{"compound": "RuNbO4", "space_group": "Cmmm", "method": "SevenNet-0 (machine-learned potential)", "formation energy [eV/atom]": -1.81}
{"compound": "TiPS3", "space_group": "R-3", "method": "HSE03", "remark": "doubtful", "largest spin moment on one atom [μB]": 1.060}
{"compound": "Mg2ZnPd (110)", "space_group": "Fm-3m", "system": "t_film = 4.6 Å", "method": "DFT (r2SCAN)", "density of states within about 0.2 eV of the Fermi level [states/eV per atom]": 0.524}
{"compound": "GaAlP2", "space_group": "Cm", "system": "Ga-site Zn (site 2 of 2), with 25% zinc", "method": "DFT (PBE)", "lattice constant a [Å]": 14.45, "lattice constant b [Å]": 3.880, "lattice constant c [Å]": 6.700, "mean distance from the doped site to its 4 nearest neighbours [Å]": 2.375, "change in volume per atom [%]": -0.333}
{"compound": "CoTiO3", "space_group": "R-3", "system": "(0001) surface, 14.0 Å film", "method": "DFT (r2SCAN)", "electron affinity [eV]": 3.45}
{"compound": "Al3As2Sb", "space_group": "Imm2", "system": "neutral antisite As on the Al sublattice (next to 2 As and 2 Sb), 30-atom host supercell, chemical potentials taken from the elemental phases", "method": "PET-OMat-S (machine-learned potential)", "formation energy [eV]": 1.61}
{"compound": "MoCr3O8", "space_group": "Pm", "system": "O-site N (site 1 of 8), with 6.25% nitrogen", "method": "DFT (PBE)", "remark": "doubtful: the cells may differ in a second way, such as a distortion that only some of them made, so their differences needn't come from the stated change", "density of states within about 0.4 eV of the Fermi level [states/eV per atom]": 0.307, "spin polarisation near the Fermi level [%]": 78.88, "net spin moment of the cell [μB]": 13.02, "largest spin moment on one atom [μB]": 1.982}
{"compound": "HfNbCN", "space_group": "P4/mmm", "method": "DFT (PBE)", "density of states within about 0.2 eV of the Fermi level [states/eV per atom]": 0.367, "mean Fermi velocity [10⁵ m/s]": 7.688}
{"compound": "HfSSe", "space_group": "P21/m", "method": "rev-vdW-DF2", "calculated band gap [eV]": 0.75}
{"compound": "TiSiO4", "space_group": "Cmmm", "system": "(010) surface, 12.7 Å film", "method": "DFT (PBEsol)", "electron affinity [eV]": 6.58}
{"compound": "θ-aluminum oxide (100)", "system": "t_film = 5.8 Å", "observed": "Al2O3 (phase not stated): electron affinity 1.35 eV", "method": "DFT (PBE)", "electron affinity [eV]": 2.84}
{"compound": "MgZnO2 (11-20)", "space_group": "P3m1", "system": "t_film = 4.9 Å", "method": "DFT (PBE)", "ionization potential [eV]": 5.67}
{"compound": "Pt4S4TeSe3", "system": "two-dimensional crystal", "method": "HSE06@PBE", "calculated band gap [eV]": 1.89}
{"compound": "Mo2WGeSi5", "space_group": "Cm", "method": "DFT (PBEsol)", "formation energy [eV/atom]": -0.48}
{"compound": "NiAs-type PtSb", "system": "neutral H in an interstitial position, cell size N_atoms = 32", "method": "DFT (PBE)", "density of states within about 0.4 eV of the Fermi level [states/eV per atom]": 0.467}
{"compound": "B2 RuTi", "observed": "formation enthalpy -154 kJ/mol (calorimetry)", "method": "DFT (r2SCAN)", "formation energy [eV/atom]": -0.85}
{"compound": "SrCaTiSnO6", "space_group": "Pmmm", "method": "vdW-DF-C09", "remark": "doubtful", "electron effective mass [m_e]": 1.68}
{"compound": "InSb2S4Cl", "space_group": "C2/m", "system": "two-dimensional crystal, thickness of 2 layers", "method": "r2SCAN+D3(BJ)", "mean distance to the nearest neighbour [Å]": 2.530, "height between the outermost atoms [Å]": 9.640, "mean spacing of the layers [Å]": 5.691}
{"compound": "WMoS4", "space_group": "P-3m1", "observed": "WMoS4 (alloy, P63/mmc): band gap 1.4 eV (photoluminescence at ambient conditions)", "method": "rVV10", "calculated widest gap near the Fermi level [eV]": 0.826, "calculated gap between filled and empty levels [eV]": 0.826}
{"compound": "Ta3CN2 (010)", "space_group": "Amm2", "system": "t_film = 18.3 Å", "method": "DFT (PBEsol)", "mean distance to the nearest neighbour [Å]": 2.065, "distance between the film's outermost nuclei [Å]": 17.35, "shortest distance between two atoms [Å]": 1.979}
{"compound": "Ti2SiSn (100)", "space_group": "Pmn2_1", "system": "t_film = 3.8 Å", "method": "DFT (PBE)", "mean distance to the nearest neighbour [Å]": 2.626, "distance between the film's outermost nuclei [Å]": 3.277, "shortest distance between two atoms [Å]": 2.580}
{"compound": "Cd2AsPSe6", "space_group": "R3", "system": "two-dimensional crystal, thickness of 2 layers", "method": "HSE06@PBE", "remark": "doubtful", "electron affinity [eV]": 4.60}
{"compound": "AlB2-type titanium diboride", "space_group": "P6/mmm", "system": "neutral B vacancy, cell size N_atoms = 24", "method": "DFT (LDA)", "density of states within about 0.4 eV of the Fermi level [states/eV per atom]": 0.273}
{"compound": "Rb3Bi (0001)", "space_group": "P6_3/mmc", "system": "t_film = 5.8 Å", "method": "revPBE+D3(BJ)", "ionization potential [eV]": 2.03}
{"compound": "Ga2PAs", "space_group": "Cm", "system": "neutral H in an interstitial position, -0.75% equibiaxial strain in (11-20) ∥ cubic {110}, supercell size: 36 atoms", "observed": "undoped Ga2PAs (alloy, F-43m): band gap 2.0 eV (300 K)", "method": "PBEsol+D3", "calculated widest gap near the Fermi level [eV]": 0.870, "calculated gap between filled and empty levels [eV]": 0.000}
{"compound": "MgTa2O6 (magnesium tantalate)", "space_group": "P4_2/mnm", "system": "(001) facet, t_film = 18.4 Å", "observed": "bulk MgTa2O6 (P42/mnm): band gap 4.28 eV (absorption edge in optical transmission)", "method": "HSE06@PBE", "calculated band gap [eV]": 4.68}
{"compound": "Ti2Ni2AlSb", "space_group": "R3m", "method": "DFT (PBEsol)", "calculated widest gap near the Fermi level [eV]": 0.487, "calculated gap between filled and empty levels [eV]": 0.487}
{"compound": "Pb3SnTi2O9", "space_group": "P1", "system": "neutral O vacancy (site 2 of 6), cell size N_atoms = 45", "method": "HSEsol", "calculated widest gap near the Fermi level [eV]": 3.063, "calculated gap between filled and empty levels [eV]": 3.063}
{"compound": "CuAu-ordered InAlAs2", "space_group": "P-4m2", "system": "neutral native As interstitial, 32-atom host supercell, chemical potentials taken from the elemental phases", "method": "MACE-MPA-0 (machine-learned potential)", "formation energy [eV]": 2.15}
{"compound": "BaSrTiSnO6", "space_group": "F-43m", "method": "DFT (PBE)", "remark": "doubtful", "hole mass (harmonic mean over directions) [m_e]": 1.125}
{"compound": "InGa3Se2S2", "space_group": "P3m1", "system": "Ge substituting for Ga (next to 1 Ga and 3 S), 16.7% Ge", "method": "PBE+D3(BJ)", "lattice constant a [Å]": 3.793, "lattice constant c [Å]": 15.78, "mean distance from the doped site to its 4 nearest neighbours [Å]": 2.419, "change in volume per atom [%]": 1.218}
{"compound": "La3Ti2AlO9", "space_group": "P-3m1", "method": "DFT (PBEsol)", "remark": "doubtful: it includes the strain energy of another functional's geometry", "energy of mixing from LaAlO3 and LaTiO3 in the Pm-3m structure [meV/atom]": 26.61}